Computed values

DFT-HSE06 predicts that Sr2ZnTeO6 [C2/m, No. 12] has a cell volume per atom of 12.6 Å3/atom.

DFT-r2SCAN predicts that CaUO4 [R-3m, No. 166] has a cell volume per atom of 12.7 Å3/atom.

DFT-r2SCAN gives Ni2ZnSn [Fm-3m, No. 225] a cell volume per atom of 13.4 Å3/atom.

DFT-PBE gives LiPdPtAs [P4/nmm, No. 129] a cell volume per atom of 14.7 Å3/atom.

DFT-r2SCAN predicts that WReSiN3 [P-3m1, No. 164] has a cell volume per atom of 10.7 Å3/atom.

DFT-r2SCAN predicts that HSiBO3 [R3] has a cell volume per atom of 28.0 Å3/atom.

DFT-r2SCAN gives CuNi4O5 [I4/m, No. 87] a cell volume per atom of 9.1 Å3/atom.

DFT-PBE gives Mn3RhSi [P21, No. 4] a cell volume per atom of 12.9 Å3/atom.

DFT-r2SCAN gives Ba2As [P-3m1, No. 164] a cell volume per atom of 54.3 Å3/atom. Experimentally, Ba2As (I4/mmm) has a volume of 38.07 Å³/atom (diffraction).

r2SCAN+rVV10 predicts that Tl2SeCl4 [P4/mmm, No. 123] has a cell volume per atom of 30.3 Å3/atom.

r2SCAN+U predicts that spinel Ni2GeO4 has a cell volume per atom of 10.0 Å3/atom.

r2SCAN+U predicts that Ce3AcTe2F8 [P3m1] has a cell volume per atom of 18.2 Å3/atom.

DFT-PBE predicts that Li7O2N [Immm, No. 71] has a cell volume per atom of 8.3 Å3/atom.

DFT-PBEsol predicts that CaCoN [P42/mmc] has a cell volume per atom of 14.3 Å3/atom.

DFT-PBE gives Mg(OH)F [Pnma] a cell volume per atom of 9.5 Å3/atom. As measured, it has a volume of 9.10 Å³/atom (diffraction).

r2SCAN+rVV10 gives MnPS3 [C2/m, No. 12] a cell volume per atom of 20.4 Å3/atom.

DFT-r2SCAN predicts that TiMnCoSi [F-43m, No. 216] has a cell volume per atom of 11.4 Å3/atom.

r2SCAN+rVV10 gives Cu2WO4 [C2/c, No. 15] a cell volume per atom of 12.3 Å3/atom. When Cu2WO4 (P1) is measured, the volume is 12.58 Å³/atom (diffraction).

DFT-r2SCAN gives CsNi(SeH)Se [P21/m, No. 11] a cell volume per atom of 27.3 Å3/atom.

DFT-HSE06 predicts that Ra2NbMoO6 [Fm-3m, No. 225] has a cell volume per atom of 14.1 Å3/atom.

DFT-PBE predicts that Y5Re2O12 [C2/m] has a cell volume per atom of 13.3 Å3/atom.

DFT-PBE gives γ-FeO(OH) [Cmc21, No. 36] a cell volume per atom of 9.4 Å3/atom. Experimentally, FeO(OH) (Cmc21) has a volume of 9.32 Å³/atom (diffraction).

DFT-PBE predicts that CrIrP [P-62m, No. 189] has a cell volume per atom of 13.6 Å3/atom.

DFT-r2SCAN gives LiCoNiSi [F-43m, No. 216] (treated as non-magnetic) a cell volume per atom of 10.1 Å3/atom.